DFT results

Calculations on the lanthanum yttrium sulfide LaYS3 (P3m1, no. 156) (+3.6% uniaxial strain along [0001]) with HSE06 hybrid DFT yield a calculated band gap of 2.9 eV. Measurements on unstrained LaYS3 (P21/m) find a band gap of 2.0 eV (at an unstated temperature).

With HSE06@PBE, we obtain for PbHfO2S (P4/mmm, no. 123) (at 7.5 GPa) a calculated band gap of 1.9 eV.

Calculations on the sodium lanthanum titanium oxide NaLaTi2O6 (P4/mmm, no. 123) (+1.12% shear strain between [110] and [001]) with DFT (PBEsol) yield a calculated band gap of 1.9 eV.

With DFT (PBEsol), we obtain for intermetallic Ca2Cu (Pnma, no. 62) (+3.6% uniaxial strain along [100]) a calculated band gap of 0.0 eV.

Calculations on the yttrium scandium indium nitride YSc2InN4 (P2/m, no. 10) (+3.6% biaxial strain in the (001) plane) with GW (G0W0 from PBE) yield a calculated band gap of 1.5 eV.

With r2SCAN meta-GGA, we obtain for the lithium tantalum niobium oxide Li2TaNbO6 (R3, no. 146) a calculated band gap of 4.6 eV.

Calculations on Cd5Se4Te (I-4m2, no. 119) with r2SCAN+D4 yield a calculated band gap of 0.9 eV. Experimentally, CdSe0.8Te0.2 (alloy, P63mc) has a band gap of 1.56 eV (film, optical absorption).

Calculations on MgZnO2 (P3m1) with PBE0@PBE yield a calculated band gap of 4.5 eV. Measurements on MgZnO2 (alloy, P63mc) find a band gap of 4.5 eV (film).

With DFT (PBE), we obtain for intermetallic Mo2Co (Fm-3m, no. 225) (at 4 GPa) a calculated band gap of 0.0 eV.

Calculations on the magnesium zinc sulfide MgZn4S5 (R3m, no. 160) (+3% biaxial strain in the (0001) plane) with r2SCAN meta-GGA yield a calculated band gap of 2.7 eV.

Calculations on Nb3CS2 (P-3m1, no. 164) with DFT (PBEsol) yield a calculated band gap of 0.0 eV.

With GW (G0W0 from PBE), we obtain for 2H-CuAlO2 (P6_3/mmc, no. 194) (-1.2% biaxial strain in the (0001) plane) a calculated band gap of 3.0 eV.

With DFT (PBE), we obtain for MgCdHfGeO6 (R3, no. 146) a calculated band gap of 3.1 eV.

With GFN1-xTB (tight binding), we obtain for a freestanding sheet of Pt3SeS5 (+1.5% biaxial strain in its plane) a calculated band gap of 1.3 eV.

Calculations on ZrSi2O6 (C222) with DFT-LDA yield a calculated band gap of 5.0 eV.

With DFT (PBEsol), we obtain for B-type Sc2O3 a calculated band gap of 3.5 eV. Measurements on Sc2O3 (cubic, Ia-3) find a band gap of 6.0 eV.

Calculations on InGaO3 (P63/mmc) with PBE0@PBE yield a calculated band gap of 3.6 eV. In the lab, InGaO3 (β-Ga2O3 type, C2/m) shows a band gap of 3.3 eV (approximate).

With PBEsol+D3(BJ)-ATM, we obtain for Mg2TlCd (F-43m) a calculated band gap of 0.0 eV.

Calculations on the cesium mercury oxide Cs2HgO2 (I4/mmm, no. 139) (-1% biaxial strain in the (001) plane) with PBE0@PBE yield a calculated band gap of 4.3 eV.

Calculations on InAlPSb (P3m1, no. 156) with rSCAN yield a calculated band gap of 0.0 eV.

With optB88-vdW, we obtain for the tungsten molybdenum sulfide WMoS4 (P-6m2, no. 187) (at 4.5 GPa) a calculated band gap of 0.7 eV. In the lab, WMoS4 (alloy, P63/mmc) at ambient pressure shows a band gap of 1.4 eV (photoluminescence at ambient conditions).

Calculations on the lead cadmium selenide PbCd4Se5 (Imm2, no. 44) (+0.75% biaxial strain in the (010) plane) with HSE06@PBE yield a calculated band gap of 1.7 eV.

Calculations on ZrSiC2 (P3m1) (+2% biaxial strain in the (0001) plane) with HSE06 hybrid DFT yield a calculated band gap of 1.5 eV.

With DFT (PBE), we obtain for the tantalum chromium carbide Ta2CrC3 (Immm, no. 71) a calculated band gap of 0.0 eV.

Calculations on the barium titanium oxide BaTiO3 (C222_1, no. 20) with HSE06 hybrid DFT yield a calculated band gap of 3.6 eV. When BaTiO3 (tetragonal, P4mm) is measured, the band gap is 3.3 eV.

Calculations on the titanium sulfide TiS (P6_3/mmc, no. 194) (-1.6% uniaxial strain along [0001]) with DFT (PBEsol) yield a calculated band gap of 0.0 eV.

With r2SCAN meta-GGA, we obtain for a freestanding sheet of WVS2Te2 (-1.5% biaxial strain in its plane) a calculated band gap of 0.0 eV.

With DFT-LDA, we obtain for the cadmium zinc tin oxide CdZnSn2O6 (R3, no. 146) (+1.5% biaxial strain in the (10-10) plane, other dimensions held) a calculated band gap of 1.2 eV.

With HSE06 hybrid DFT, we obtain for the lithium hydride LiH (Fm-3m, no. 225) (remark: doubtful: the k-points may have missed a band edge, or a crossing of bands) a calculated band gap of 4.0 eV.

Calculations on intermetallic WFe2Al (Fm-3m, no. 225) with AM05 (remark: not the ground state) yield a calculated band gap of 0.0 eV.

Calculations on zinc-blende GaSb (F-43m) (-1% biaxial strain in the (001) plane) with DFT (PBE) yield a calculated band gap of 0.0 eV. Measurements on unstrained GaSb (cubic, F-43m) find a band gap of 0.72 eV (300 K).

With HSE06 hybrid DFT, we obtain for GeSi7 (Pm, no. 6) a calculated band gap of 0.9 eV.